First-principles data

AuPdSn (space group F-43m) was studied in DFT (r2SCAN), where its enthalpy of formation equals -0.1 eV per atom.
AgAl4Pd5 (space group P4/mmm) was studied in PET-OMat-S (machine-learned potential), where its bulk elastic modulus equals 137 GPa.
Pb3ZnSTe3 (space group R3m) was studied in hybrid DFT (HSE06), where its enthalpy of formation equals -0.4 eV per atom.
Within PET-MAD-S 1.6 (machine-learned potential), C4SiTaTi6 (space group P-6m2) is found to have a G_VRH of 80.87 GPa, a VRH-averaged elastic modulus E of 210.2 GPa, a single-crystal elastic constant C11 of 304.6 GPa, a single-crystal elastic constant C12 of 130.6 GPa, a single-crystal elastic constant C13 of 95.11 GPa and a single-crystal elastic constant C33 of 324.3 GPa.
Within PET-MAD-S 1.6 (machine-learned potential), AuCl3Li4 (space group Pm-3m) is found to have a cell volume per atom of 18 A^3/atom.
Within DFT (PBEsol), IrMoSi (space group Imma) is found to have an average DOS within approximately ±0.2 eV of the Fermi level of 0.542 states/eV per atom, a direction-averaged ωp of 4.330 eV and a ⟨ρλ⟩ (orientational average) of 11.71 10⁻¹⁶ Ω m².
Within r2SCAN+SOC, Hf2S3Se5Zr2 (space group P3m1) (under biaxial strain of +3% in the (0001) plane, other dimensions fixed) is found to have a theoretical min. direct gap of 1.269 eV.
Cu3VS3Se (space group R3m) was studied in hybrid DFT (HSE06), where its theoretical min. direct gap equals 2.307 eV.
Within DFT (PBEsol), CaGaPdSr (space group Amm2) (remark: without LO-TO splitting) is found to have a maximum zone-center phonon frequency (no LO-TO splitting) of 199 cm-1.
Within DFT (PBEsol), B4MoNbTa2 (space group Amm2) is found to have an enthalpy of formation of -0.8 eV per atom.
Se2Zr (space group I-42d) was studied in PET-MAD-S 1.6+D3(BJ) (machine-learned potential), where its cell volume per atom equals 32 A^3/atom.
Cu2Hf (space group P6/mmm) (+0.75% isotropic strain within the (0001) plane) was studied in DFT (PBEsol) (remark: doubtful), where its energy relative to the unstrained structure equals 1.423 meV per atom.
Within DFT (PBEsol), Ti3AlC (space group Pm-3m) (+2.25% uniaxial strain along [110], other dimensions held) is found to have an average DOS within approximately ±0.2 eV of the Fermi level of 0.616 states/eV per atom, an energy relative to the unstrained structure of 6.385 meV per atom and a uniaxial stress (tension positive) of 6.220 GPa.
Within DFT (r2SCAN), Si4TiZn2Zr (space group P4mm) (cell parameters taken from ZrTiCu2Si4) is found to have an average DOS within approximately ±0.2 eV of the Fermi level of 0.311 states/eV per atom.
Within rVV10, H6Li2O6Pt (space group P-3) (under biaxial strain of -2.25% in the (0001) plane, other dimensions fixed) is found to have a theoretical electronic band gap of 2.5 eV.
Within PET-OMat-S (machine-learned potential), wurtzite InSb (shear strain of +1.8% between the [1-100] and [0001] directions) (remark: without LO-TO splitting) is found to have a maximum zone-center phonon frequency (no LO-TO splitting) of 163 cm-1. Experimentally, unstrained InSb (zincblende, F-43m) has a highest zone-centre phonon of 179.6 cm⁻¹ (300 K, polarized micro-Raman).
C3HfNbTa (space group Imm2) was studied in DFT (PBEsol), where its average DOS within approximately ±0.2 eV of the Fermi level equals 0.294 states/eV per atom, its G_VRH equals 219.4 GPa, its VRH-averaged elastic modulus E equals 530.8 GPa, its polycrystalline Poisson's ratio ν (Hill average) equals 0.210, its polycrystalline longitudinal elastic wave velocity vl equals 7.080 km/s and its polycrystalline shear wave velocity equals 4.290 km/s.
Within v2-sregTM, Au2CdSiSeS2Te (space group Cm) is found to have an electron band mass of 0.59 m_0.
AlInN2 (space group R-3m) (+3.6% isotropic strain within the (0001) plane) was studied in DFT (r2SCAN), where its ε⊥ (normal to the (0001) plane) equals -1.302 %.
Ge4PdPt (space group P4/mmm) was studied in DFT (PBEsol), where its bulk elastic modulus equals 121 GPa.
Within DFT (PBEsol), LaNZn (space group P42/mmc) (cell parameters taken from LaNiN) is found to have a ρ0λ along c of 16.65 10⁻¹⁶ Ω m².
2H-CuO2Sc (space group P63/mmc) (-2% [0001] uniaxial strain) was studied in PET-OMat-S+D3(BJ) (machine-learned potential), where its energy relative to the unstrained structure equals 5.064 meV per atom and its uniaxial stress (tension positive) equals -6.377 GPa.
Al2AuCuTe4 (space group I-42m) was studied in PET-OMAD-S+D3(BJ) (machine-learned potential), where its lowest optical-branch frequency at the BZ center (negative for an imaginary mode) equals 19.21 cm-1.
Within PET-OMAD-S (machine-learned potential), AuCuIn2S4 (space group I-4) is found to have a cell volume per atom of 22 A^3/atom.